Simulation summary

GaAlAs$_{2}$ (space group P$\bar{4}$m2), on the lattice of GaAlP2 / GGA-PBEsol / compression modulus 115 GPa
wurtzite SiC, started as wurtzite / GGA-PBEsol / average volume per atom 10.3 A^3/atom [experiment: volume 10.34 Å³/atom (diffraction)]